Calculations on TiCu3 (Pmmn) (uniaxial [100] strain of -1%) with GGA-PBEsol yield a density of electronic states g(E) within roughly 0.2 eV on either side of the Fermi level of 0.645 states/eV per atom, a strain energy of 0.945 meV/atom and a stress along the uniaxial loading direction (positive for tension) of -2.536 GPa.
Calculations on zinc-blende InP (F-43m) (+1.2% shear strain between [110] and [001]) with HSE06 yield a calculated bandgap of 1.35 eV. When unstrained InP (F-43m) is measured, the band gap is 1.35 eV (300 K).
With PET-OMat-S (machine-learned potential), we obtain for Ti8Fe2ZnCd (I4/mmm) an average volume per atom of 15.8 Å3/atom.
With SCAN, we obtain for zinc-blende GaAs (F-43m) an average volume per atom of 22.8 Å3/atom. Measurements on it find a volume of 22.59 Å³/atom (diffraction).
Calculations on CaPdBi2O6 (R3) with SevenNet-l3i5 (machine-learned potential) (remark: without LO-TO splitting) yield a top zone-centre optical mode of 517 cm^-1.
With WC, we obtain for Hf2VCN2 (Imm2) (cell parameters taken from Hf2TiCN2) a density of electronic states g(E) within roughly 0.2 eV on either side of the Fermi level of 0.492 states/eV per atom.
With r²SCAN, we obtain for Na2InGaH4 (Amm2) (uniaxial [001] strain of +1.6%) an average volume per atom of 16.3 Å3/atom.
With r2SCAN+D3(BJ), we obtain for 3R-WS2 (R3m) (uniaxial [11-20] strain of +0.5%) a strain energy of 0.312 meV/atom and a stress along the uniaxial loading direction (positive for tension) of 1.187 GPa.
With r²SCAN, we obtain for Ni2CuGa (I-4m2) an intrinsic resistivity at 300 K of 6.7 μΩ-cm.
Calculations on SrYSi (P4/nmm) (cell parameters taken from SrYGa) with HSE06 yield a calculated bandgap of 0.00 eV.
With PET-OMAD-S (machine-learned potential), we obtain for Zn5SSe2Te2 (R3m) an average volume per atom of 19.5 Å3/atom.
With HISS, we obtain for Cu2ZnBr4 (P-42m) an incompressibility of 24 GPa.